First-principles data

formula & symmetry & system & functional & remark & highest optical phonon frequency at Γ [cm-1] & expt. \\
\hline
ordered Mg0.25Hg0.75Se0.25Te0.75 & R3m & ε_biax = -1.6% in the (0001) plane & GGA-PBEsol & without LO-TO splitting & 261 & - \\
RaCd2Sb2 & P-3m1 & - & PET-MAD-S 1.6 (machine-learned potential) & without LO-TO splitting & 144 & - \\
LuCuSn & P6_3mc & - & r²SCAN & without LO-TO splitting & 189 & - \\
ordered Ta0.75Nb0.25Se2 & R-3m & - & r2SCAN+D3(BJ) & without LO-TO splitting & 286 & - \\
ZrSeTe & C2/m & +0.8% uniaxial strain along [100] & r2SCAN+rVV10 & without LO-TO splitting & 237 & - \\
Sr4SbCl5 & Immm & - & BLYP & without LO-TO splitting & 182 & - \\
ZnSiO3 ilmenite & - & -0.75% [1-100] uniaxial strain & HSE & without LO-TO splitting & 807 & - \\
Ti5Rh3 & Im-3m & - & PET-OMAD-S (machine-learned potential) & without LO-TO splitting & 282 & - \\
YTeF & R-3m & - & r²SCAN & without LO-TO splitting & 414 & - \\
ordered Mo0.25W0.75O3 & Pm & - & HSE & without LO-TO splitting & 1077 & - \\
scheelite-type HfSiO4 & - & ε_biax = -1.2% in the (110) plane & r²SCAN & without LO-TO splitting & 923 & unstrained HfSiO4 (I41/amd): highest zone-centre phonon 1018 cm⁻¹ (Raman spectroscopy) \\
PdAgZn & I4mm & - & HSE & doubtful: it relaxed to a cell whose proportions differ from the given one's by over 8%; without LO-TO splitting & 179 & - \\
Mn2CoAl & F-43m & -0.5% [001] uniaxial strain & MACE-MPA-0 (machine-learned potential) & without LO-TO splitting & 279 & - \\
CsCl-type NiAl & - & strained +2.25% in shear between [001] and [110] & HSE & without LO-TO splitting & 307 & - \\
MgGeP2O8 & C2/m & - & r²SCAN & without LO-TO splitting & 1251 & - \\
ordered AlSe0.5S0.5 & R3m & - & PBEsol+D3 & without LO-TO splitting & 490 & - \\